Computed values

Compound	Symmetry	System	Functional	Remark	Result	experiment
tetragonal Sc2TaNbO8	I-4	-2% equibiaxial strain in (001)	r2SCAN	-	cell parameter a 4.895 Å; lattice parameter c 10.62 Å; crystal density 6.420 g/cc; ⟨dNN⟩ 1.917 Å; shortest Ta–neighbor distance in the first coordination shell 1.882 Å; d_max from Ta to its first coordination shell 1.882 Å	-
rhombohedral Ge7SeTe6	R3	-	PBEsol	doubtful: the gap is so narrow that the bands may be inverted	electron effective mass m* 0.13 m0	-
hexagonal bismuth monotelluride (BiTe)	P63/mmc	hexagonal wurtzite as starting point	LDA	-	calculated band-gap energy 0.00 eV	-
SmBCO (samarium barium copper oxide)	-	-2% equibiaxial strain in (001)	PBEsol	-	cell parameter a 3.727 Å; unit-cell edge length b 3.798 Å; lattice parameter c 11.74 Å; crystal density 7.271 g/cc; ⟨dNN⟩ 2.046 Å; shortest Sm–neighbor distance in the first coordination shell 2.380 Å	Ba2SmCu3O7 (Pmmm): a = 3.85, b = 3.906, c = 11.734 Å (diffraction, on the paper's own axes)
rock-salt sodium fluoride	Fm-3m	+1% equibiaxial strain in (001)	GLLB-SC	-	calculated band-gap energy 12.43 eV	unstrained NaF (Fm-3m): band gap 11.5 eV
rhombohedral NbV2MoO6	R3	-	r2SCAN	-	largest local spin magnetic moment μ_spin 1.891 Bohr magnetons	-
InAlO3	R32	-	PBEsol	-	heat of formation -2.28 eV atom⁻¹	-
monoclinic GeSi7	Cm	initial structure: P1	PBEsol	-	heat of formation 0.01 eV atom⁻¹	-
cubic Cs2CuInI6	Fm-3m	at 2 GPa	MACE-MPA-0+D3(BJ) (machine-learned potential)	without LO-TO splitting	highest Γ-point phonon frequency 146 1/cm	-
Na4VFe3O8	C2/m	-	r2SCAN	-	largest local spin magnetic moment μ_spin 4.090 Bohr magnetons	-
Bi3Sb3SeS2Te6	-	ultrathin sheet, biaxially strained in plane by -0.8%	PBEsol	-	E(ε) − E(0) 1.175 meV atom⁻¹; average in-plane stress (tensile positive) -0.660 N/m	-
YAl5N6	P-3m1	-	GW (G0W0 from PBE)	-	calculated Eg (direct) 2.123 eV	-
GaBi	F-43m	on the lattice of GaSb	LDA	-	bulk modulus 72 GPa	-
monoclinic PtAg3	P2/m	at the lattice parameters of PtCu3	optB88-vdW	-	density of states within about 0.2 eV of the Fermi energy 0.274 states/eV per atom; mean carrier speed at the Fermi energy 9.233 10⁵ m/s	-
NaBaZrBiO6	F-43m	-	r2SCAN	-	atomic volume 14.4 Å³ per atom	-
ScIn2AlN4	P4mm	+1.6% uniaxial strain along [110]	PBE	-	hole effective mass (harmonic mean over directions) 0.697 m0; E(ε) − E(0) 1.792 meV atom⁻¹; σ (uniaxial, tension positive) 3.107 GPa	-